Comparing methods with experiment: lattice constant a

ScFe2 (Fd-3m)
- calculated, PBEsol: 6.841 Å
- calculated, PBE: 6.972 Å
- experiment: 7.039 Å (diffraction)

TbB6 (Pm-3m)
- calculated, PBEsol: 4.086 Å
- experiment: 4.102 Å (cubic, CsCl type)
- experiment: 4.1 Å (CaB6 type)
- experiment: 4.105 Å (cubic)

SrCeN2 (R-3m)
- calculated, PBEsol: 3.616 Å
- calculated, HSE06: 3.608 Å
- calculated, r2SCAN: 3.638 Å
- experiment: 3.622 Å (diffraction)

Cs2ReF6 (P-3m1)
- calculated, r2SCAN: 6.297 Å
- calculated, PBEsol: 6.241 Å
- experiment: 6.32 Å (trigonal)
- experiment: 6.268 Å (single crystal, 100 K, single-crystal X-ray diffraction)